First-principles data

Ra2U2O7 [Imma]
functional: r²SCAN+U
volume per atom: 18 Å3/atom

BeTe [R3m]
functional: DFT (r2SCAN)
volume per atom: 23 Å3/atom

AgCu$_{2}$O$_{12}$Sr$_{2}$V$_{3}$ [Fddd]
functional: r²SCAN+U
volume per atom: 13 Å3/atom

Zn5Ga20O2N22 [Imm2]
functional: DFT (r2SCAN)
volume per atom: 13 Å3/atom

K2Fe(SeO3)2 [R-3m]
functional: r²SCAN+U
volume per atom: 15 Å3/atom

BaAlSi [P-6m2]
functional: vdW-DF3-opt2
volume per atom: 27 Å3/atom

As$_{2}$BaLa$_{2}$O$_{5}$Ru$_{2}$Sc$_{2}$ [I4/mmm]
functional: DFT (r2SCAN)
volume per atom: 16 Å3/atom

Br$_{3}$GeMg$_{3}$ [Pm-3m]
functional: DFT (PBEsol)
volume per atom: 24 Å3/atom

BBe$_{2}$LiO$_{4}$ [Pmn2$_{1}$]
functional: DFT (r2SCAN)
volume per atom: 7 Å3/atom

antiperovskite AuORb$_{3}$ [Pm-3m]
functional: DFT (r2SCAN)
volume per atom: 33 Å3/atom
experiment: volume = 33.29 Å³/atom (diffraction)

BeGeLa$_{2}$O$_{6}$ [C2]
functional: DFT (r2SCAN)
volume per atom: 13 Å3/atom

MgSb2O [Pmna]
functional: DFT (r2SCAN)
volume per atom: 20 Å3/atom

Mn$_{3}$O$_{8}$Ta [Cmmm]
functional: hybrid DFT (HSE06)
volume per atom: 10 Å3/atom

BaOs$_{3}$ReSi$_{4}$ [P1]
functional: DFT (r2SCAN)
volume per atom: 18 Å3/atom

AlGaLi$_{4}$Mg$_{2}$ [P-4m2]
functional: DFT (r2SCAN)
volume per atom: 18 Å3/atom

LiScO2 [I41/amd]
functional: DFT (r2SCAN)
volume per atom: 10 Å3/atom